We ran r2SCAN on Al₂B₂N₂SbAs [Cm, monoclinic] and found that its volume is 13.4 Å³/atom.

When Li₄PbSb₂ [R-3m, rhombohedral] is calculated with PBEsol, the volume is 22.0 Å³/atom.

In the lab, MgAg3 (Pm-3m) shows a volume of 17.34 Å³/atom (diffraction). When MgAg₃ [I4/mmm, tetragonal] is calculated with HSE06, the volume is 17.9 Å³/atom.

When unstrained PdSi (Pnma) is measured, the volume is 14.51 Å³/atom (diffraction). We ran HSE06 on MnP-type PdSi (-2.4% biaxial strain in the (100) plane) and found that its volume is 14.2 Å³/atom.